First-principles data

[HSE06 hybrid DFT] 21H-CSi, ε_biax = +1.5% in the (0001) plane: calculated direct gap Eg,dir = 3.684 eV [experimental value: unstrained CSi (cubic, F-43m): smallest direct gap 6.0 eV (300 K)]
[DD-r²SCANH] triclinic PS2SbSe2 (space group P1): calculated direct gap Eg,dir = 1.956 eV
[GLLB-SC] monoclinic F4HNa5 (space group C2/m): calculated direct gap Eg,dir = 9.577 eV
[HSE06 hybrid DFT] elpasolite AgBr6Cs2Sc: calculated direct gap Eg,dir = 4.365 eV, hole effective mass mh* harmonically averaged over directions = 0.689 m_0
[HSE06+D3] tetragonal In2MgSe4 (space group I-4): calculated direct gap Eg,dir = 2.359 eV, energy difference ΔE with respect to the R-3m phase = -1.62 meV atom⁻¹
[revPBE0] CaH2S2 (space group P-3m1), on the lattice of SrH2S2: calculated direct gap Eg,dir = 5.591 eV
[rev-vdW-DF2] monoclinic Bi4S3Te3 (space group Cm) (remark: doubtful: it relaxed to a cell whose proportions differ from the given one's by over 8%): calculated direct gap Eg,dir = 0.305 eV [experimental value: Bi2Te1.5S1.5 (alloy, R-3m): band gap 0.2 eV (ARPES at 10-80 K)]
[mBJ] cubic Mg6O8Ti (space group Fm-3m): calculated direct gap Eg,dir = 4.904 eV
[HSE06 hybrid DFT] Mg2SnO4 (space group C2/m): calculated direct gap Eg,dir = 4.565 eV
[HSE06+D3] trigonal AsBrSe (space group P3m1): calculated direct gap Eg,dir = 1.825 eV, median optical transition energy = 4.330 eV
[HSE12] α-O2Pb (space group Pbcn), ε_[100] = -0.8%, uniaxial: calculated direct gap Eg,dir = 0.460 eV
[MN15] monoclinic GaI4In2Rb (space group P2/m): calculated direct gap Eg,dir = 3.253 eV
[revTPSS] monoclinic C8H10 (space group P2_1/c), P = 2 GPa: calculated direct gap Eg,dir = 4.297 eV
[HSE06+D3] triclinic CH3N3O2S (space group P-1), ε_[001] = +1%, uniaxial: calculated direct gap Eg,dir = 5.875 eV, hole effective mass mh* harmonically averaged over directions = 4.559 m_0, energy relative to the unstrained structure = 0.033 meV atom⁻¹, stress along the uniaxial loading direction (positive for tension) = 0.043 GPa
[GW (G₀W₀@r²SCAN)] SnPtS2Se2 (space group Pm): calculated direct gap Eg,dir = 1.236 eV
[BEEF-vdW] monoclinic LuS2 (space group P2_1/c): calculated direct gap Eg,dir = 1.371 eV